We ran PBE on the rubidium iron aluminum fluoride RbFeAl2F9 (space group #65) and found that its E_form is -3.07 eV/atom.
When the tantalum vanadium nitride TaV2N2 (space group #194) is calculated with r2SCAN, the crystal density is 9.58 g/cc, the ΔE vs. competing phases is 160 meV atom⁻¹, the cohesive energy is 6.42 eV/atom and the DOS at the Fermi level is 0.35 per eV per atom.
We ran r²SCAN+U on the lithium cobalt vanadium fluoride LiCoVF6 (space group #102) and found that its crystal density is 3.85 g/cc and its ΔE vs. competing phases is -8 meV atom⁻¹.
We ran PBE on the potassium copper hafnium sulfide KCuHfS3 (space group #63) and found that its crystal density is 4.77 g/cc, its ΔE vs. competing phases is -79 meV atom⁻¹ and its cohesive energy is 4.61 eV/atom.
We ran r2SCAN on MgRu2Si2 (space group I4/mmm) and found that its crystal density is 5.99 g/cc, its ΔE vs. competing phases is 33 meV atom⁻¹, its cohesive energy is 5.27 eV/atom and its DOS at the Fermi level is 0.19 per eV per atom.
When the potassium lithium cobalt fluoride K2LiCoF6 (space group #225) is calculated with r²SCAN+U, the net magnetization is 0.00 Bohr magnetons per atom.
We ran r2SCAN on SmAg2In (space group Fm-3m) and found that its average volume per atom is 21.7 A^3/atom. As measured, SmAg2In (Fm-3m) has a volume of 21.45 Å³/atom (diffraction).
We ran PBE on the cesium lutetium bromide Cs3Lu2Br9 (space group #164) and found that its net magnetization is 0.00 Bohr magnetons per atom.
When RbSbB2O6 (space group #31) is calculated with r2SCAN, the crystal density is 4.04 g/cc, the ΔE vs. competing phases is 25 meV atom⁻¹ and the cohesive energy is 5.46 eV/atom.
We ran PBE on Bi2OS2 (space group #129) and found that its calculated energy band gap is 0.96 eV. Experiment gives it a band gap of 0.99 eV (tetragonal layered, CeOBiS2 type, powder, diffuse reflectance).
We ran r2SCAN on KCuHgS2 (space group I-4m2) and found that its net magnetization is 0.00 Bohr magnetons per atom.
We ran r2SCAN on U2AlC2 (space group R-3m) (remark: the magnetic order is undecided) and found that its net magnetization is 0.41 Bohr magnetons per atom.
We ran r²SCAN+rVV10 on HfGeS3 (space group #11) and found that its crystal density is 5.17 g/cc, its ΔE vs. competing phases is 3 meV atom⁻¹ and its cohesive energy is 5.20 eV/atom.
We ran r²SCAN+rVV10 on the cesium silver iron telluride CsAgFe2Te4 (space group #3) and found that its average volume per atom is 36.2 A^3/atom.
We ran r2SCAN on ordered Cs0.5Rb0.5F (space group #227) and found that its E_form is -2.86 eV/atom.
When V4AlC3 MAX phase is calculated with r2SCAN, the calculated energy band gap is 0.00 eV.